At the BLYP level, the (100) Ni5Al3 surface (space group Pbam, No. 55) (9.9 Å thick film) shows a calculated bandgap energy of 0.00 eV.
At the DFT-HSE06 level, a (001) film of Ta2Pt4Ni3 (about 8 Å thick (on the ordered crystal's own axes), with Ru for the outermost Ni) shows a calculated bandgap energy of 0.00 eV.
At the DFT-r2SCAN level, LaYbSeS2 (space group Cmc21, No. 36) (remark: 4f levels left out) shows a calculated bandgap energy of 1.03 eV.
According to DFT-HSE06, the (100) ScRhPtSn surface (space group I-4m2, No. 119) (4.2 Å thick film) has a calculated bandgap energy of 0.00 eV.
At the MS-B86bl level, Ta10CuPd (space group P-1, No. 2) shows a calculated bandgap energy of 0.00 eV.
According to DFT-HSE06, rock-salt GaP (space group Fm-3m, No. 225) has a calculated bandgap energy of 0.00 eV. When GaP (F-43m) is measured, the band gap is 2.25 eV (p-type).
At the PBEsol+U level, the (100) surface of Ca2CuO3 (space group Immm) (9.7 Å film) shows a calculated bandgap energy of 0.00 eV. Experimentally, bulk Ca2CuO3 (Immm) has a band gap of 1.7 eV (electron spectroscopy).
According to r2SCAN+SOC, the (11-20) BaCaAg2Zn2 surface (space group P-3m1, No. 164) (4.7 Å thick film) has a calculated bandgap energy of 0.00 eV.
At the DFT-HSE06 level, Cd8SO4SeTe2 (space group Pm, No. 6) shows a calculated bandgap energy of 0.00 eV.
At the DFT-HSE06 level, Sc6Te3SeS2 (space group C2/m, No. 12) shows a calculated bandgap energy of 0.00 eV.
At the HSE06+D3(BJ) level, Bi2Sb4S4Te5 (space group Cm, No. 8) shows a calculated bandgap energy of 0.39 eV.
At the HISS level, the (100) Ba2TaAs3 surface (space group Cmcm, No. 63) (19.2 Å thick film) shows a calculated bandgap energy of 0.00 eV.
According to HISS, the (010) surface of KNaTl2O2 (space group Cm) (5.3 Å film) has a calculated bandgap energy of 1.63 eV.
At the DFT-HSE06 level, the (100) surface of ZrPd2Al5 (space group I4/mmm) (4.1 Å film) shows a calculated bandgap energy of 0.00 eV.
At the DFT-HSE06 level, Zn6Te5S (space group P31m, No. 157) shows a calculated bandgap energy of 1.99 eV.
At the HISS level, WTaAs3 (space group C2/m) shows a calculated bandgap energy of 0.00 eV.
At the PBE0 level, LaHO2 (space group P21/m, No. 11) shows a calculated bandgap energy of 6.16 eV.
At the HISS level, Ca2Ag (space group I4/mmm) shows a calculated bandgap energy of 0.00 eV.
At the HSE12s level, the (010) surface of TiSi (space group Cmcm) (14.0 Å film) shows a calculated bandgap energy of 0.00 eV. As measured, bulk TiSi (Pnma) has a band gap of 0 eV (metallic, no gap).
At the DFT-HSE06 level, the (100) Zr5TiC6 surface (space group C2/m, No. 12) (20.8 Å thick film) shows a calculated bandgap energy of 0.00 eV.
According to DFT-HSE06, the (11-20) SrTiSn3 surface (space group P63/mmc, No. 194) (13.8 Å thick film) has a calculated bandgap energy of 0.00 eV.
According to HSE12s, a (10-10) thin film of Sc3Ga (thickness ~11 Å, Fe replacing the outermost Sc atoms) has a calculated bandgap energy of 0.00 eV.
At the HSE06@PBE level, InAl5As6 (space group Pm, No. 6) shows a calculated bandgap energy of 1.96 eV.
At the DFT-PBEsol level, the (110) PdNiSb surface (space group F-43m, No. 216) (10.4 Å thick film) shows a calculated bandgap energy of 0.00 eV.